Crystal; Space group; Case; measured; Theory; Remark; Result
NaBiPb2O6; P4mm, No. 99; -; -; MACE-MPA-0 (machine-learned potential); -; lowest zone-center optical phonon frequency (negative if imaginary) -89.07 1/cm
TaNb2Mo3; I4/mmm; -; -; PBEsol; -; mean atomic volume 16.3 A^3/atom
SnGe4S3Te2; R3m, No. 160; +0.8% isotropic strain within the (0001) plane; -; LDA; doubtful: it relaxed to a cell whose proportions differ from the given one's by over 8%; calculated lowest direct bandgap 0.243 eV
NbMo; C2/m; -; -; vdW-DF; -; formation enthalpy -0.11 eV atom⁻¹
LaCuOTe; P4/nmm; -; -; PET-OMat-S (machine-learned potential); -; mean atomic volume 20.6 A^3/atom
In6P4AsSb; P3m1, No. 156; -; -; PBEsol; -; mean atomic volume 27.1 A^3/atom
AgH4C2N3Te2; P21/c; -; -; rVV10; -; "density 3.759 g/cm³; nearest-neighbor distance averaged over all atoms 1.401 Å; lattice parameter a 4.731 Å; b 17.68 Å; cell parameter along the c axis 9.920 Å; angle β between the conventional lattice vectors a and c 112.8 deg"
Ge2SSeTe2; P2, No. 3; -; -; PBEsol; -; "photon energy at which the absorption coefficient reaches 10 μm⁻¹ 1.497 eV; optical reflectivity at a wavelength of 589 nm 37.92 %; RI at 589 nm 3.286; extinction coefficient at 589 nm 1.675; RI at 193 nm 1.511; extinction coefficient at 193 nm 2.018"
Y2TiNb3Ge4; C222, No. 21; -; -; PET-OMat-S (machine-learned potential); -; mean atomic volume 19.6 A^3/atom
AuBi2S3F; P21/m, No. 11; -; -; EV93; -; calculated lowest direct bandgap 0.723 eV
CuAu-ordered CuGaS2; P-4m2, No. 115; -; CuGaS2 (chalcopyrite, I-42d): highest zone-centre phonon 372 cm⁻¹ (Raman spectroscopy); PET-OMat-S (machine-learned potential); without LO-TO splitting; highest-frequency Γ mode without LO–TO splitting 325 1/cm
PbMn2F6; P-31m; -; -; MACE-MPA-0 (machine-learned potential); -; mean atomic volume 16.6 A^3/atom
Mg2VPN4; Fmm2; -; -; PBEsol; -; mean atomic volume 11.0 A^3/atom
LaY2Al3O9; Cm, No. 8; -; -; r2SCAN; -; formation enthalpy -3.42 eV atom⁻¹
hexagonal La2O3; -; -; static permittivity 30 (approximate); PBEsol; -; total (electronic + ionic) dielectric constant 26.2
Ag2Cr2O7; C2/m, No. 12; -; -; B3LYP; -; calculated band gap E_g 2.07 eV